Computed values

crystal & space group & system & experiment & functional & remark & result \\
\hline
Bi2CdO6Pb & No. 146 & F substitutional on O (site 1 of 2), 1 out of 24 & - & hybrid DFT (HSE06) & doubtful: the cells may differ in a second way, such as a distortion that only some of them made, so their differences needn't come from the stated change & lattice parameter c 15.35 Å; ΔV_atom/V_atom 3.721 % \\
AgF6V & No. 148 & Hg substitutional on Ag, 1 out of 4 & - & DFT (r2SCAN) & doubtful & lattice parameter c 14.54 Å; average distance from the dopant site to its 6 nearest neighbors 2.319 Å \\
ordered CuIn0.5Al0.5S2 & No. 42 & - & - & hybrid DFT (HSE06) & - & lattice parameter c 10.86 Å; calculated density 4.134 g/cm^3; average nearest-neighbour interatomic distance 2.308 Å; average distance from In to its 4 nearest neighbors 2.478 Å \\
Sb4Te3 & No. 166 & Se substitutional on Te (3-fold site), 1 out of 12 & - & DFT (r2SCAN) & doubtful & lattice parameter c 43.44 Å \\
GeRu5 & No. 10 & - & - & DFT (r2SCAN) & doubtful: the cells may differ in a second way, such as a distortion that only some of them made, so their differences needn't come from the stated change & lattice parameter c 6.091 Å \\
Au3NbZr4 & No. 123 & In substitutional on Au (8-fold site), 1 out of 12 & - & DFT (r2SCAN) & doubtful & lattice parameter c 14.60 Å \\
Al3Hf & No. 69 & - & Al3Hf (I4/mmm): density 6.31 g/cm³ (X-ray) & DFT (r2SCAN) & - & lattice parameter c 8.845 Å; calculated density 6.340 g/cm^3; average nearest-neighbour interatomic distance 2.770 Å; average distance from Al to its 12 nearest neighbors 2.894 Å \\
6R-Se2Ta & - & Cd substitutional on Ta (site 1 of 2), 1 out of 8 & - & r2SCAN+rVV10 & doubtful & lattice parameter c 38.02 Å \\
GaN & No. 187 & - & - & r2SCAN+rVV10 & doubtful: two programs disagree under rev-vdW-DF2 & lattice parameter c 5.909 Å \\
Ga2TeSe & P63mc & Sb substituting for Te, under +0.8% of biaxial strain in the (0001) plane, 1 in 8 & - & rev-vdW-DF2 & doubtful & lattice parameter c 16.26 Å \\
ordered GaP0.5Sb0.5 & No. 12 & - & - & DFT (r2SCAN) & - & lattice parameter c 7.068 Å; calculated density 6.038 g/cm^3; average nearest-neighbour interatomic distance 2.635 Å; average distance from P to its 6 nearest neighbors 2.544 Å \\
Cl3TlZn & No. 9 & I substitutional on Cl (site 2 of 3), 1 out of 18 & - & hybrid DFT (HSE06) & - & lattice parameter c 7.179 Å; mean dopant–nearest-neighbour distance 2.575 Å; ΔV_atom/V_atom 3.231 % \\
GeBi2Te4 & R-3m & Y substituting for Bi, 25% Y & - & r2SCAN+rVV10 & doubtful & lattice parameter c 41.87 Å \\
4Hb-TaS2 & P63/mmc & Se substituting for S (site 1 of 2), 1 in 24 & - & r2SCAN+D3(BJ) & doubtful & lattice parameter c 23.81 Å \\
As2Se5Sn2 & No. 164 & S substitutional on Se (next to 3 As), 1 out of 20 & - & r2SCAN+rVV10 & doubtful: the cells may differ in a second way, such as a distortion that only some of them made, so their differences needn't come from the stated change & lattice parameter c 16.32 Å; ΔV_atom/V_atom -0.089 % \\
keatite (O2Si) & - & - & a = 7.46, c = 8.6 Å (keatite) & DFT (r2SCAN) & doubtful & lattice parameter c 8.854 Å \\
FeAgO4 & I41/a & - & - & DFT (r2SCAN) & doubtful & lattice parameter c 11.85 Å \\
defect antifluorite CoLi6O4 & - & As substitutional on O, 1 out of 16 & - & hybrid DFT (HSE06) & - & lattice parameter c 4.704 Å; average distance from the dopant site to its 7 nearest neighbors 2.441 Å; ΔV_atom/V_atom 7.235 % \\
AlTe4Zn2 & No. 111 & Ni substitutional on Zn, 1 out of 8 & - & DFT (r2SCAN) & - & lattice parameter c 5.731 Å; average distance from the dopant site to its 4 nearest neighbors 2.456 Å; ΔV_atom/V_atom -0.865 % \\
YbPdPb & P-62m & - & - & DFT (r2SCAN) & - & lattice parameter c 3.779 Å \\
YbRh2Si2 & I4/mmm & - & a = 4.011, c = 9.861 Å (X-ray powder diffraction) & DFT (r2SCAN) & doubtful & lattice parameter c 9.936 Å \\
FeLa2LiO6 & No. 148 & S substitutional on O, with 16.7% sulfur & - & hybrid DFT (HSE06) & not the ground state & lattice parameter c 13.39 Å; average distance from the dopant site to its 2 nearest neighbors 2.481 Å; ΔV_atom/V_atom 21.80 % \\
rutile GeO2 & P42/mnm & B substituting for Ge, 25% B & - & DFT (r2SCAN) & - & lattice parameter c 2.792 Å; average distance from the dopant site to its 6 nearest neighbors 2.007 Å; ΔV_atom/V_atom -0.144 % \\
C2Cr4GeIn & No. 187 & Al substitutional on Ge, 1 out of 4 & - & DFT (r2SCAN) & doubtful & lattice parameter c 12.58 Å; average distance from the dopant site to its 6 nearest neighbors 2.634 Å; ΔV_atom/V_atom 5.024 % \\